Computed values

rhombohedral ordered AlP₀.₄As₀.₆ (space group R3m, No. 160); LDA; computed smallest direct gap: 2.123 eV
rhombohedral MgGeN₂ (space group R3m, No. 160), ε_biax = +0.8% in the (0001) plane; r²SCAN; energy relative to the unstrained cell: 1.519 meV/atom; mean in-plane stress, positive in tension: 2.752 GPa
ordered InSe₀.₅S₀.₅, nanosheet, +1.5% equibiaxial in-plane strain; GGA-PBE; mean electron mass: 0.20 electron masses
Na2CO3 (space group C2/m), +1% uniaxial strain along [001]; GGA-PBEsol (remark: without LO-TO splitting); top optical phonon: 1438 cm⁻¹ [experimental value: Na2CO3 (C2/m): highest zone-centre phonon 1425 cm⁻¹ (film, 80 K, infrared absorption)]
rhombohedral ordered Ge₀.₇₅Si₀.₂₅ (space group R3̄m, No. 166), ε_biax = +1% in the (0001) plane; GGA-PBEsol; energy relative to the unstrained cell: 2.267 meV/atom; mean in-plane stress, positive in tension: 1.725 GPa
rhombohedral NiMn (space group R3̄m, No. 166), ε_biax = +1.5% in the (0001) plane; GGA-PBE; density of states within about 0.2 eV of the Fermi level: 1.637 states/eV per atom; mean Fermi velocity: 2.804 10⁵ m/s
Hf2ZrSe6 (space group P-31m), at 6 GPa; PBE+D3(BJ) (remark: without LO-TO splitting); top optical phonon: 256 cm⁻¹
orthorhombic Ba₃Al₂Si₂ (space group Immm, No. 71), ε_biax = +3% in the (010) plane; PET-OMAD-S (machine-learned potential); volume: 31.3 Å³ per atom [experimental value: unstrained Ba3Al2Si2 (Immm): volume 29.86 Å³/atom (diffraction)]
rhombohedral CuGaSTe (space group R3m, No. 160), uniaxial strain ∥ [0001]: +2%; PET-MAD-S 1.6 (machine-learned potential); lowest optical phonon at the zone centre (negative if imaginary): 55.36 cm⁻¹
trigonal ScGaAl₂N₄ (space group P3m1, No. 156), ε_biax = -0.75% in the (0001) plane; PET-MAD-S 1.6 (machine-learned potential); energy relative to the unstrained cell: 1.545 meV/atom; mean in-plane stress, positive in tension: -2.878 GPa
monoclinic MgCd₂ZnTe₄ (space group Cm, No. 8); MACE-MPA-0+D3(BJ) (machine-learned potential) (remark: without LO-TO splitting); top optical phonon: 247 cm⁻¹
MnFe2 (space group Fmmm), -1.5% biaxial strain in the (001) plane; PET-OMat-S (machine-learned potential); volume: 11.0 Å³ per atom
orthorhombic MgGeP₂ (space group Pna2₁, No. 33); BLYP+D3; energy of formation: -0.52 eV per atom
orthorhombic RhIr₃O₈ (space group Cmmm, No. 65); GGA-PBEsol; energy of formation: -0.92 eV per atom
monoclinic KNaCo₄Se₄ (space group C2/m, No. 12), ε_biax = +1.5% in the (001) plane; GGA-PBE; lattice constant a: 13.63 Å; lattice constant b: 3.922 Å; lattice constant c: 7.668 Å; density: 5.197 g/cm³; mean distance to the nearest neighbour: 2.541 Å; shortest distance from Co to its first shell of neighbours: 2.338 Å
cubic Ba₃CdF₈ (space group Pm3̄m, No. 221); PBE+D3; energy of formation: -3.64 eV per atom
rhombohedral TlCrS₂ (space group R3m, No. 160); revPBE; density of states within about 0.2 eV of the Fermi level: 0.367 states/eV per atom; mean Fermi velocity: 2.585 10⁵ m/s; spin polarisation near the Fermi level: 52.96 %; largest spin moment on one atom: 2.666 μB
L12 AgAu3 (space group Pm-3m), +1% biaxial strain in the (001) plane; r²SCAN; density of states within about 0.2 eV of the Fermi level: 0.255 states/eV per atom; mean Fermi velocity: 10.61 10⁵ m/s; energy relative to the unstrained cell: 1.008 meV/atom; mean in-plane stress, positive in tension: 0.945 GPa
rhombohedral HfTa₂Nb₂C₅ (space group R3̄m, No. 166), ε_biax = -1.5% in the (0001) plane; PET-MAD-S 1.6 (machine-learned potential); volume: 11.2 Å³ per atom
monoclinic Sc₃Y₂AlN₆ (space group C2/m, No. 12), at the lattice parameters of Sc₃In₂AlN₆; GGA-PBEsol; mean distance to the nearest neighbour: 2.178 Å; mean distance from the Y site to its 6 nearest neighbours: 2.312 Å
monoclinic YSc₄In₂N₇ (space group Cm, No. 8), uniaxial strain ∥ [010]: +1.2%; MACE-MPA-0+D3(BJ) (machine-learned potential); volume: 12.1 Å³ per atom
MgSiSb2 (space group P3m1); r²SCAN (remark: without LO-TO splitting); top optical phonon: 361 cm⁻¹
Sc2Ge2Se5, sheet, -1% biaxial strain in its plane; LDA; energy relative to the unstrained cell: 1.926 meV/atom; mean in-plane stress, positive in tension: -1.925 N/m
rhombohedral TaCr₂V₂N₅ (space group R3m, No. 160), pressurized to 4 GPa; GGA-PBE (remark: doubtful); lattice constant a: 2.985 Å; lattice constant c: 35.65 Å; density: 8.274 g/cm³; mean distance to the nearest neighbour: 2.067 Å; mean distance from the Cr site to its 6 nearest neighbours: 2.076 Å